First-principles data

formula & symmetry & system & method & remark & calculated VBM–CBM gap [eV] & lab value \\
\hline
MgPo & No. 136 & - & HSE06 with spin-orbit coupling & - & 1.2 & - \\
Li2FeN2 & No. 72 & - & DFT-HSE06 & - & 1.0 & - \\
CaSn(BO3)2 & P-31c & - & DD-r²SCANH with spin-orbit coupling & - & 7.5 & - \\
CaSiN2 & No. 92 & - & DFT-r2SCAN & - & 3.5 & CaSiN2 (Pbca): optical gap = 4.5 eV (at an unstated temperature, by diffuse reflectance) \\
BaF2 & No. 174 & - & DFT-HSE06 & - & 8.0 & BaF2 (Fm-3m): band gap = 10.59 eV \\
Na2Ho3F11 & No. 1 & - & DFT-PBEsol & 4f levels left out & 6.8 & - \\
witherite (BaCO3) & - & - & DD-r²SCANH with spin-orbit coupling & - & 8.6 & - \\
RbCu2Cl3 & No. 63 & - & DFT-HSE06 & - & 3.7 & - \\
Ba8LaCo & No. 164 & - & DFT-r2SCAN & - & 0.0 & - \\
Ca2MgTeO6 & No. 14 & - & DD-r²SCANH with spin-orbit coupling & - & 6.8 & - \\
NiSe6Br2 & No. 2 & - & DFT-HSE06 & - & 1.8 & - \\
RbInO2 & No. 166 & - & G0W0 with spin-orbit coupling & - & 4.2 & - \\
Ba2SrAg3P3 & No. 156 & - & HSEsol & - & 0.6 & - \\
IrGaGe & P4/nmm & no spin & DFT-r2SCAN & - & 0.0 & - \\
BiBO3 & P63mc & - & r²SCAN+rVV10 & - & 3.6 & - \\
AlPS4 & No. 112 & - & r²SCAN+rVV10 & - & 2.9 & - \\
Rb2NbCl6 & No. 139 & - & DFT-HSE06 & - & 1.6 & - \\
perovskite NaSbO3 & No. 62 & - & DFT-PBE & - & 1.3 & NaSbO3 (ilmenite, R-3): band gap = 3.6 eV \\
B5SeS4 & No. 166 & - & DD-r²SCANH with spin-orbit coupling & - & 3.1 & - \\
Li2In2GeSe6 & No. 9 & - & DD-RSH-CAM with spin-orbit coupling & - & 2.6 & band gap = 2.3 eV (powder) \\
SrFeO4 & I41/a & - & r²SCAN+U & - & 1.7 & - \\
LuO(SH) & P4/nmm & - & DFT-HSE06 & - & 4.0 & - \\
CoGaS3 & No. 36 & - & DFT-HSE06 & - & 1.8 & - \\
Tl2Ag2HfSe4 & No. 12 & - & DFT-HSE06 & - & 1.0 & - \\